AcCdAsSe (I4̄m2) | r2SCAN+rVV10 | calculated smallest direct band-gap energy Eg,dir: 0.37 eV
RbYHf₂O₆ (P4/mmm) | HSE06 | calculated smallest direct band-gap energy Eg,dir: 4.86 eV
Bi₁₀Ge₄O₂₃ (P1) | HSEsol | calculated smallest direct band-gap energy Eg,dir: 3.53 eV | ρ: 8.22 g/cc | formation energy with respect to competing phases: 39 meV/atom
AgZn₂IrO₄ (P3̄m1) | HSE06 | calculated smallest direct band-gap energy Eg,dir: 1.24 eV | calculated band gap in the presence of spin-orbit coupling: 1.10 eV
Ag2GeTe2S (Cmc21) | HSE06+D3 | calculated smallest direct band-gap energy Eg,dir: 1.09 eV | calculated band gap in the presence of spin-orbit coupling: 0.80 eV | ρ: 6.00 g/cc | formation energy with respect to competing phases: 84 meV/atom
GdHf₃Ti₈O₂₃Cl (P1) | HSE06 | calculated smallest direct band-gap energy Eg,dir: 4.59 eV
V₅O₆ (C2/m) | HSE06 | calculated smallest direct band-gap energy Eg,dir: 1.37 eV | ρ: 5.27 g/cc | formation energy with respect to competing phases: 6 meV/atom
Ba₃Ge₄Te (Pnma) | HSE06 | calculated smallest direct band-gap energy Eg,dir: 1.73 eV | calculated band gap in the presence of spin-orbit coupling: 1.59 eV
LaYTiO₅ (P2₁/m) | HSE06 | calculated smallest direct band-gap energy Eg,dir: 5.28 eV
AgHBrF (Cmc2₁) | HSE06 | calculated smallest direct band-gap energy Eg,dir: 2.98 eV | calculated band gap in the presence of spin-orbit coupling: 2.90 eV
Sn₇Nb₁₂O₄₄ (P1̄) | PBE0 | calculated smallest direct band-gap energy Eg,dir: 5.08 eV | ρ: 5.75 g/cc | formation energy with respect to competing phases: 40 meV/atom
KCu₃S₂ (Fd3̄m) | HSE06 | calculated smallest direct band-gap energy Eg,dir: 2.60 eV; vs measured: KCu3S2 (C2/m): band gap 1.46 eV (powder, UV-vis absorption)